Cs$_{2}$CoSe$_{2}$ in Ibam, -1.6% isotropic strain within the (100) plane / PBEsol (remark: not the ground state) / volume 32.9 A^3/atom
Li$_{4}$TiO$_{4}$ in Cmcm / rigid-ion Morse (force field) / volume 10.1 A^3/atom
LaTaFe$_{4}$Si$_{4}$ in C2/m / PBE / volume 14.4 A^3/atom
BaPbZr$_{2}$O$_{6}$ in Pmm2 / PBEsol / volume 14.6 A^3/atom
ordered W$_{0.5}$Mo$_{0.5}$Se$_{3}$ in P4/mmm / r²SCAN / volume 29.7 A^3/atom
Si2GeSn in R3m, -1.5% biaxial strain in the (10-10) plane / GFN1-xTB (tight binding) / volume 24.1 A^3/atom
ordered Ge$_{0.125}$Si$_{0.875}$ in Amm2 / PBEsol / volume 20.4 A^3/atom
Ru2B3 in P63/mmc, +0.5% biaxial strain in the (0001) plane / LDA / volume 9.2 A^3/atom; vs observed: unstrained Ru2B3 (P63/mmc): volume 9.36 Å³/atom (diffraction)
ordered Ta$_{0.5}$Nb$_{0.5}$P in Imm2, +1% axial strain in the [100] direction / PBE / volume 16.0 A^3/atom
w-InN, P = 3 GPa / GFN1-xTB (tight binding) / volume 16.8 A^3/atom; vs observed: InN (P63mc) at ambient pressure: volume 15.39 Å³/atom (diffraction)
HfZr3O8 in P-4m2, -0.8% biaxial strain in the (001) plane / SevenNet-0 (machine-learned potential) / volume 11.5 A^3/atom
InCuSc2O4 in P-6m2 / r²SCAN / volume 13.5 A^3/atom
KCo$_{2}$Cd$_{6}$In$_{3}$ in P6/mmm / PBE / volume 24.1 A^3/atom
wurtzite AlAs in P6$_{3}$mc / LDA / volume 22.5 A^3/atom; vs observed: AlAs (F-43m): volume 22.67 Å³/atom (diffraction)
Sr$_{3}$O$_{2}$Se in P$\bar{3}$m1 / r²SCAN / volume 21.2 A^3/atom
FePtNi$_{2}$ in Pmmm, -2.4% isotropic strain within the (001) plane / LDA / volume 11.3 A^3/atom
GaB3N3As in Cm, at 2 GPa / LDA / volume 11.2 A^3/atom
CrMn$_{2}$BSi in I4/mcm / PBE / volume 11.2 A^3/atom
ordered Cd$_{0.2}$Zn$_{0.8}$O in I$\bar{4}$m2 / SevenNet-0 (machine-learned potential) / volume 13.2 A^3/atom
MoCu in R$\bar{3}$m / MACE-MPA-0 (machine-learned potential) / volume 14.1 A^3/atom
PbSiC$_{2}$ in P3m1, -1% isotropic strain within the (0001) plane / PBEsol / volume 13.7 A^3/atom
kesterite Cu$_{2}$ZnSnS$_{4}$ / r²SCAN / volume 19.8 A^3/atom; vs observed: volume 20.02 Å³/atom (293 K, diffraction)
PtAl$_{4}$ in C2/m, P = 10 GPa / rev-vdW-DF2 / volume 14.5 A^3/atom
MnFeNi2 in Pmmm / PBEsol / volume 10.8 A^3/atom